Calculated properties

At the vdW-DF-cx level, HfSi3C3Sn (R3m, #160) shows a cell volume per atom of 13.9 Å^3/atom. At the optB88-vdW level, WMoSi4 (Cmme) (+1% biaxial strain in the (010) plane) shows a cell volume per atom of 14.1 Å^3/atom. According to EAM (force field), B2 FeCo (Pm-3m, #221) has a cell volume per atom of 11.4 Å^3/atom. As measured, FeCo (Pm-3m) has a volume of 11.66 Å³/atom (diffraction). At the LDA level, ordered In0.5Ga0.5Se0.5Te0.5 (R3m, #160) (-3% biaxial strain in the (0001) plane) shows a cell volume per atom of 27.1 Å^3/atom. At the TPSS level, ordered Si0.5Sn0.5 (R-3m, #166) (+2% biaxial strain in the (11-20) plane) shows a cell volume per atom of 28.5 Å^3/atom. According to PET-OMAD-S (machine-learned potential), BaInAs (P63/mmc) has a cell volume per atom of 30.6 Å^3/atom. At the PBEsol level, ordered Sn0.375Ge0.375Si0.25 (P3m1, #156) (at 3 GPa) shows a cell volume per atom of 24.9 Å^3/atom. According to LAK, ordered Ga0.5Al0.5As0.5Sb0.5 (P3m1, #156) has a cell volume per atom of 27.3 Å^3/atom. At the SevenNet-l3i5 (machine-learned potential) level, LiRh2Sn (Fm-3m, #225) shows a cell volume per atom of 15.0 Å^3/atom. At the PET-OMat-S (machine-learned potential) level, Ta2MoC3 (I4/mmm) (-1% uniaxial strain along [100]) shows a cell volume per atom of 10.9 Å^3/atom. According to PBEsol, Y2PdZnSn4 (P4/mmm, #123) has a cell volume per atom of 21.8 Å^3/atom. At the PBEsol level, Sn2WSiO8 (R3m, #160) shows a cell volume per atom of 26.6 Å^3/atom. According to PBEsol, HfNiSi2 (Pmm2, #25) (at 5 GPa) has a cell volume per atom of 14.0 Å^3/atom. At the MEAM (force field) level, Fe7CoNi6 (P4/mmm, #123) (+1.2% uniaxial strain along [001]) shows a cell volume per atom of 11.5 Å^3/atom. At the SevenNet-l3i5 (machine-learned potential) level, WGeSi (I4mm, #107) (-0.75% biaxial strain in the (001) plane) shows a cell volume per atom of 14.3 Å^3/atom. At the MACE-MPA-0 (machine-learned potential) level, TaNbO5 (P21/m, #11) shows a cell volume per atom of 14.5 Å^3/atom.